Simulation summary

[PET-MAD-S 1.6 (machine-learned potential)] Zr2GeC in R-3m: volume = 17 Å³ per atom
[BLYP] Sc2NiZn in Fm-3m: volume = 18 Å³ per atom
[MS-B86bl] LiTiRhPb in F-43m, +1% uniaxial strain along [001]: volume = 16 Å³ per atom
[PET-OMat-S (machine-learned potential)] Na2SnGeTe4 in Fmm2: volume = 39 Å³ per atom
[SCAN+rVV10] TaPd2 in Immm, -2.25% biaxial strain in the (100) plane: volume = 15 Å³ per atom [lab value: unstrained TaPd2 (Immm): volume 15.36 Å³/atom (diffraction)]
[HSE06] Ga4BiSb3 in P-43m: volume = 30 Å³ per atom
[r2SCAN] Pt5Cd in Cmmm: volume = 16 Å³ per atom
[PBEsol] Mg3NSb in Pm-3m, at 5 GPa: volume = 15 Å³ per atom
[MS2] RbMg4Sb3 in P4/mmm, at 8 GPa: volume = 25 Å³ per atom
[HSE06] FrBiBr6 in R-3: volume = 41 Å³ per atom
[r2SCAN] NaRhS2 in P-3m1, -1% uniaxial strain along [11-20]: volume = 18 Å³ per atom
[PBEsol] TiSi2C3 in P3m1, +1% biaxial strain in the (10-10) plane: volume = 11 Å³ per atom
[PET-MAD-S 1.6 (machine-learned potential)] V2Nb2CN in P3m1: volume = 12 Å³ per atom
[GAM] MgHg4SeTe4 in Imm2, at 2 GPa: volume = 35 Å³ per atom
[LDA] TlGaSSe in P6_3mc: volume = 24 Å³ per atom
[LDA] GaAl3N4 in Pm: volume = 10 Å³ per atom
[r2SCAN] CrAu4 in C2/m: volume = 17 Å³ per atom
[PET-MAD-S 1.6 (machine-learned potential)] Sc2GaAl3 in R-3m: volume = 17 Å³ per atom
[GFN1-xTB (tight binding)] B3 aluminum phosphide, +1.2% uniaxial strain along [111]: volume = 22 Å³ per atom
[r2SCAN] Y4SeS5 in P-1: volume = 27 Å³ per atom
[r2SCAN] AlB3P2Sb2 in Cmm2, at 6 GPa: volume = 16 Å³ per atom
[PBEsol] Hf4Au4InGa3 in P-43m: volume = 20 Å³ per atom
[r2SCAN] TlPbBr3 in R3c: volume = 39 Å³ per atom
[r2SCAN] Ga2Al3P5 in Cm: volume = 20 Å³ per atom